Q: What does optB88-vdW give for AgP2BiSe6 (No. 4) (remark: doubtful: it includes the strain energy of another functional's geometry)?
A: The energy of formation is -0.10 eV/atom.

Q: What does SCAN give for AlTaO4 (C2/m) (remark: doubtful: it includes the strain energy of another functional's geometry)?
A: The energy of formation is -3.26 eV/atom.

Task: estimate the PBE+D3(BJ) result for a two-dimensional structure of MoWSe2Te2 (No. 6) (1 monolayer).
Answer: energy of formation -0.27 eV/atom

Task: estimate the PET-OMAD-S (machine-learned potential) result for HfSTe (No. 186) (remark: doubtful: it includes the strain energy of another functional's geometry).
Answer: energy of formation -1.07 eV/atom

As measured, NbN (ε, hexagonal, P63/mmc) has a formation enthalpy of -236.6 kJ/mol, or -1.226 eV/atom.
Q: What does DFT (PBE) give for WC-type NbN (remark: doubtful: it includes the strain energy of another functional's geometry)?
A: The energy of formation is -1.16 eV/atom.

Q: What does MACE-MPA-0 (machine-learned potential) give for Pt2NiCuAl5 (P3m1)?
A: The energy of formation is -0.51 eV/atom.

Task: estimate the r2SCAN+rVV10 result for ilmenite-type SnCaO3.
Answer: energy of formation -2.62 eV/atom

Q: What does DFT (LDA) give for Ga6In6AsP2Sb9 (No. 1) (remark: doubtful: it includes the strain energy of another functional's geometry)?
A: The energy of formation is -0.13 eV/atom.

Measurements on Rh2S3 (orthorhombic, Pbcn) find a formation enthalpy of -0.504 eV/atom (298 K).
Task: estimate the DFT (PBEsol) result for Rh2S3 (No. 167) (remark: doubtful: it includes the strain energy of another functional's geometry).
Answer: energy of formation -0.57 eV/atom

As measured, VO2 (monoclinic, P21/c) has a formation enthalpy of -713.8 kJ/mol (298 K).
Q: What does WC give for VO2 (No. 62) (remark: doubtful: it includes the strain energy of another functional's geometry)?
A: The energy of formation is -2.41 eV/atom.

Experiment gives AlFeCo2 (alloy, Pm-3m) a formation enthalpy of -90 kJ/mol, or -0.2332 eV/atom (298 K, high-temperature direct synthesis calorimetry).
Task: estimate the MACE-MPA-0 (machine-learned potential) result for AlFeCo2 (No. 123).
Answer: energy of formation -0.31 eV/atom

Q: What does r2SCAN+D3(BJ) give for Sb2SSeTe (No. 160) (remark: doubtful: it includes the strain energy of another functional's geometry)?
A: The energy of formation is -0.23 eV/atom.

Task: estimate the DFT (LDA) result for ordered TiSi0.5Ge0.5 (No. 31) (remark: doubtful: it includes the strain energy of another functional's geometry).
Answer: energy of formation -0.75 eV/atom

Task: estimate the DFT (r2SCAN) result for Co3Pt2Ni3 (Pmmm) (remark: doubtful: it includes the strain energy of another functional's geometry).
Answer: energy of formation -0.10 eV/atom

Q: What does DFT (PBE) give for Mg2CdZnO4 (R3m)?
A: The energy of formation is -1.91 eV/atom.

Q: What does MACE-MPA-0 (machine-learned potential) give for HfTiS4 (Pc)?
A: The energy of formation is -1.27 eV/atom.

Q: What does PET-OMat-S+D3(BJ) (machine-learned potential) give for In4NP2As (No. 160)?
A: The energy of formation is -0.02 eV/atom.

Task: estimate the PBE+D3(BJ) result for ordered HfSe1.75Te0.25 (No. 6).
Answer: energy of formation -1.27 eV/atom

When Ni2P (P-62m) is measured, the formation enthalpy is -44 kcal/mol, or -0.636 eV/atom (298 K).
Task: estimate the PET-OMat-S (machine-learned potential) result for Ni2P (P-62m).
Answer: energy of formation -0.51 eV/atom

Q: What does rev-vdW-DF2 give for a sheet of In3GaSe4?
A: The energy of formation is -0.44 eV/atom.

Q: What does DFT (PBEsol) give for TiAl3O6 (R3)?
A: The energy of formation is -2.97 eV/atom.

Task: estimate the DFT (PBE) result for NbTiGe4 (No. 22) (remark: doubtful: it includes the strain energy of another functional's geometry).
Answer: energy of formation -0.35 eV/atom

Task: estimate the rSCAN result for LuYMg8Rb2Sb8 (No. 12) (remark: doubtful: it includes the strain energy of another functional's geometry).
Answer: energy of formation -0.69 eV/atom

In the lab, InSb (F-43m) shows a formation enthalpy of -30.7 kJ/mol (ZnS type, 298 K).
Q: What does PBE+D2 give for InSb (remark: doubtful: it includes the strain energy of another functional's geometry)?
A: The energy of formation is 0.20 eV/atom.

Experiment gives MgTe (P63mc) a formation enthalpy of -208 kJ/mol, or -1.08 eV/atom (wurtzite (B4), 298 K).
Task: estimate the DFT (LDA) result for wurtzite MgTe (P63mc) (remark: doubtful: it includes the strain energy of another functional's geometry).
Answer: energy of formation -0.82 eV/atom

Q: What does DFT (PBE) give for a two-dimensional structure of WTi2SSe5?
A: The energy of formation is -0.85 eV/atom.

Task: estimate the DFT (PBE) result for MoWGe2Si2 (No. 12).
Answer: energy of formation -0.20 eV/atom

Q: What does DFT (PBEsol) give for TiSiO4 (No. 4)?
A: The energy of formation is -2.93 eV/atom.

Q: What does PBE+D4 give for CdAg2 (No. 194) (remark: doubtful: it includes the strain energy of another functional's geometry)?
A: The energy of formation is 0.07 eV/atom.

As measured, NiCu4La (P6/mmm) has a formation enthalpy of -93.3 kJ/mol (298 K).
Q: What does SCAN give for NiCu4La (No. 65) (remark: doubtful: it includes the strain energy of another functional's geometry)?
A: The energy of formation is -0.19 eV/atom.

Task: estimate the DFT (PBE) result for rock-salt LuSe.
Answer: energy of formation -1.60 eV/atom

Task: estimate the DFT (PBEsol) result for ordered In0.75Ga0.25Te (No. 97).
Answer: energy of formation -0.21 eV/atom